Calculated properties

Formula & Symmetry & System & Theory & Result & experiment \\
\hline
tetragonal ordered Mg₀.₅Zn₀.₅Te & I4̄2d, #122 & - & r2SCAN & V/N 31.1 Å³ per atom & - \\
trigonal Hf11 N10 Sn2 & P3̄m1, #164 & - & r2SCAN & net magnetic moment μ 0.00 μ_B/atom & - \\
LaReO4(CO3) & P21/c & - & r2SCAN+rVV10 & elastic shear modulus 18 GPa; Young's modulus 46 GPa & - \\
majindeite (Mg₂Mo₃O₈) & - & - & r2SCAN+U+rVV10 & E_form -2.30 eV/atom & - \\
K2Pb3O4 & P1 & neutral Pb vacancy & r2SCAN & net magnetic moment of the vacancy supercell relative to the pristine supercell 0.00 Bohr magnetons & - \\
tetragonal Ba3 O7 Pb1 Zr1(001) & I4mm, #107 & - & r2SCAN & surface energy per unit area 0.60 J/m^2 & - \\
Y2Ga2Sb & R-3m & - & r2SCAN & E_form -0.98 eV/atom & - \\
monoclinic In3 Rh3 Sn1 & P2₁/m, #11 & - & r2SCAN & E_form -0.49 eV/atom & - \\
tetragonal Cl2 Mg1 & P4₂/mnm, #136 & - & r2SCAN & V/N 21.9 Å³ per atom & Cl2 Mg1 (P-3m1): volume = 22.68 Å³/atom (diffraction) \\
orthorhombic Na3 O6 Sr2 Ta1 & Fddd, #70 & - & r2SCAN & ρ 5.08 g/cm³; E_hull (compound itself excluded from the hull) 18 meV per atom; cohesive energy of the solid 5.31 eV/atom & - \\
tetragonal Al1 Hf2 Ni2 Sb1 & I4̄2d, #122 & neutral Ni-site vacancy, Ni-rich & r2SCAN & E_f 2.40 eV & - \\
orthorhombic Al1 In1 O3 & Pnma, #62 & - & HSE06 with spin-orbit coupling & minimum direct gap minus fundamental gap from HSE06 with spin-orbit coupling 0.02 eV; spin–orbit lowering of the HSE06 gap E_g 0.00 eV & - \\
tetragonal Be1 Sb2 Sr2 & P4₂/mcm, #132 & - & r2SCAN+rVV10 & Wulff-shape surface energy Σγ_hkl A_hkl/ΣA_hkl 0.50 J/m^2; dominant facet family's share of the equilibrium crystal shape (ECS) area 63 %; flatness of the equilibrium crystal habit 1; particle elongation (Gibbs–Wulff construction) 1.38; particle sphericity from the Wulff construction 0.86; energy of formation for a particle 5 nanometres in size -0.754 eV/atom & - \\
TaSe5 & Cmcm & - & r2SCAN+D4 & calculated energy gap 0.00 eV & - \\
monoclinic Al2 O9 Sc4 & P2₁/c, #14 & - & PBEsol & E_form -3.36 eV/atom & - \\
monoclinic Mg3 O16 Ru1 S4 & C2/m, #12 & - & HSE06 & net magnetic moment μ 0.00 μ_B/atom & - \\
monoclinic ordered CuNbSe₁.₅S₀.₅ & P2₁/c, #14 & - & r2SCAN+rVV10 & E_form -0.79 eV/atom & - \\
triclinic Nb4 O7 & P1̄, #2 & - & r2SCAN & net magnetic moment μ 0.00 μ_B/atom & - \\
monoclinic ordered Ba₀.₇₅Sr₀.₂₅Cu₂Te₂ & Pm, #6 & - & HSE06 with spin-orbit coupling & minimum direct gap minus fundamental gap from HSE06 with spin-orbit coupling 0.00 eV; spin–orbit lowering of the HSE06 gap E_g 0.17 eV & - \\
rhombohedral La1 Rb1 Se2(101̄1) & R3̄m, #166 & - & r2SCAN+rVV10 & surface energy per unit area 0.61 J/m^2 & - \\
MgAl2SiO6 & R3 & - & r2SCAN+rVV10 & elastic shear modulus 154 GPa; Young's modulus 381 GPa & - \\
rhombohedral Ga1 Hf1 Se3 & R3m, #160 & - & r2SCAN+rVV10 & calculated energy gap 0.00 eV & - \\
monoclinic As1 Ga1 O4 & P2/c, #13 & - & r2SCAN+rVV10 & ρ 6.23 g/cm³; E_hull (compound itself excluded from the hull) 11 meV per atom; cohesive energy of the solid 4.61 eV/atom & As1 Ga1 O4 (hexagonal, P3121): density = 4.2 g/cm³ \\
orthorhombic ordered Mg₀.₇₅Zn₀.₂₅Te & Pmn2₁, #31 & - & r2SCAN+rVV10 & E_form -0.89 eV/atom & - \\